Calculated properties

intermetallic Ta₃Nb₂(0 0 1) slab (C2/m), 10.3 Å thick by LDA → work function 4.0 eV
In2CS (P3m1) by PBEsol (remark: doubtful) → shear modulus (Hill average) 30.75 GPa, Young's modulus (Hill average) 81.19 GPa, elastic constant C11 134.9 GPa, elastic constant C12 66.11 GPa, elastic constant C13 34.15 GPa, elastic constant C33 140.4 GPa
Na₃PaF₈ (sodium protactinium fluoride) (I4/mmm) by B3LYP → theoretical widest gap near the Fermi level 6.969 eV, theoretical gap between filled and empty levels 6.969 eV
Ga2AlP3 (P3m1), neutral P vacancy (next to 3 Al and 1 Ga), 24-atom cell by PBEsol+D3 (remark: doubtful: the moment doesn't fit the electron count, so bands are partly filled on this k-mesh) → net spin moment of the cell 0.776 μB, largest spin moment on one atom 0.043 μB
VNbSe4 (P21/c), (001) surface, 11.5 Å film by r2SCAN (remark: doubtful: it includes the strain energy of another functional's geometry) → surface energy 0.7 J/m²
LaRh3B2 (P6/mmm), neutral B vacancy, 36-atom cell, from the pure elements by PBEsol → formation energy 1.0 eV
InGaAsP(0 1 0) slab (Pmc2₁), 7.2 Å thick by HSE06@PBE → electron affinity 3.6 eV
Sn2SSe (Pmn21), (100) surface, 8.2 Å film by HSE06 → electron affinity 4.0 eV
Ba₂Sn₂HfZr₃O₁₂ (Cm) by MACE-MPA-0+D3(BJ) (machine-learned potential) → formation energy -3.1 eV per atom
TlVO3 (Pbcm), (010) surface, 21.9 Å film by PBEsol → mean distance to the nearest neighbour 1.895 Å, distance between the film's outermost nuclei 21.24 Å, shortest distance between two atoms 1.607 Å
Ga₄Sb₃As (P4̄3m) by MACE-MPA-0 (machine-learned potential) → transverse speed of sound in a polycrystal 2.233 km/s, elastic Debye temperature 243.0 K
GaAlO₃ (gallium aluminum oxide) (P1), neutral Al on the Ga site (6-fold site), vs. pure elements, 30 atoms/cell by PBE → formation energy -3.0 eV
gamma-TiCu (P4/nmm) by r2SCAN → volume 14 Å³ per atom [experiment: volume = 14.22 Å³/atom (diffraction)]
Sn2Ge4Se3Te3 (Cm), (010) surface, 12.5 Å film by rev-vdW-DF2 → ionization potential 4.7 eV
Li₄CaMgSi₂ (lithium calcium magnesium silicide) (R3m), (112̄0) surface, 9.0 Å thick by r2SCAN+D4 → ionization potential 3.5 eV
GeBiSbSe₄ (R3m) by PET-OMAD-S (machine-learned potential) (remark: doubtful: it includes the strain energy of another functional's geometry) → formation energy -0.3 eV per atom
InGa₂AlO₆ (indium gallium aluminum oxide) (Cm), neutral vacant O site (next to 2 Ga and 1 In), vs. pure elements, 30 atoms/cell by PBE (remark: doubtful: it includes the strain energy of another functional's geometry) → formation energy 2.7 eV
Pb5Sb (R32), (10-10) surface, 3.4 Å film by PBEsol → work function 4.0 eV
Au₄PbGe (gold lead germanide) (I4̄m2) by r2SCAN+SOC → volume 20 Å³ per atom
wurtzite GaSb(101̄0) slab, 3.7 Å thick by PET-MAD-S 1.6 (machine-learned potential) → surface energy 0.4 J/m²
InAlPAs (Pmn21) by PBEsol → shear modulus (Hill average) 33.88 GPa, Young's modulus (Hill average) 87.39 GPa
ScBiSSeTe, sheet by LDA (remark: doubtful) → electron affinity 5.2 eV
HfSnO₄ (hafnium tin oxide) (Cmmm) by r2SCAN → volume 12 Å³ per atom
WMoN₂ (tungsten molybdenum nitride) (Pmm2), (1 1 0) surface, 9.1 Å thick by PBEsol → work function 3.9 eV